{"formula": "NbPtSi", "sg": "P63mc", "xc": "r2SCAN", "average volume per atom [Å³ per atom]": 15.5, "experimental value": "NbPtSi (Pnma): volume 15.00 Å³/atom (diffraction)"}
{"formula": "Sr3Zn2P4", "sg": "C2/m", "xc": "PBEsol", "average volume per atom [Å³ per atom]": 22.1}
{"formula": "Cd2OTe", "sg": "P3m1", "case": "P = 1 GPa", "xc": "BLYP", "average volume per atom [Å³ per atom]": 26.4}
{"formula": "AcScWO6", "sg": "P312", "xc": "r2SCAN", "average volume per atom [Å³ per atom]": 14.5}
{"formula": "K2InBiBr6", "sg": "R3", "xc": "LDA", "average volume per atom [Å³ per atom]": 35.6}
{"formula": "hafnium germanate", "sg": "I-4m2", "xc": "vdW-DF", "average volume per atom [Å³ per atom]": 13.2, "experimental value": "HfGeO4 (I41/a): volume 10.34 Å³/atom (diffraction)"}
{"formula": "TiTaAu", "sg": "P4/nmm", "xc": "SCAN", "average volume per atom [Å³ per atom]": 16.8}
{"formula": "Sr2PtZnN", "sg": "P4/mmm", "xc": "WC", "average volume per atom [Å³ per atom]": 21.4}
{"formula": "ordered MnS0.5Te0.5", "sg": "Pmn21", "case": "P = 1.5 GPa", "xc": "r2SCAN", "average volume per atom [Å³ per atom]": 26.2}
{"formula": "Be5Ti", "sg": "P6/mmm", "xc": "optPBE-vdW", "average volume per atom [Å³ per atom]": 9.5}
{"formula": "ordered ZrIn0.5Al0.5", "sg": "P4/mmm", "case": "(100)-plane biaxial strain: +1%", "xc": "SCAN", "average volume per atom [Å³ per atom]": 20.7}
{"formula": "IrCuAl3", "sg": "I4mm", "xc": "PBEsol", "average volume per atom [Å³ per atom]": 13.9}
{"formula": "ordered Ga0.75Al0.25P0.5Sb0.5", "sg": "Cmm2", "case": "+4.5% uniaxial strain parallel to [001]", "xc": "r2SCAN", "average volume per atom [Å³ per atom]": 24.9}
{"formula": "MgHg4Se4Te", "sg": "I-4m2", "xc": "r2SCAN+D3(BJ)", "average volume per atom [Å³ per atom]": 29.5}
{"formula": "Sn2GeSi5", "sg": "P3m1", "case": "-1.6% biaxial strain in the (0001) plane", "xc": "PET-OMat-S (machine-learned potential)", "average volume per atom [Å³ per atom]": 23.8}
{"formula": "stannite-type CuZn2GaSe4", "xc": "r2SCAN", "average volume per atom [Å³ per atom]": 22.3}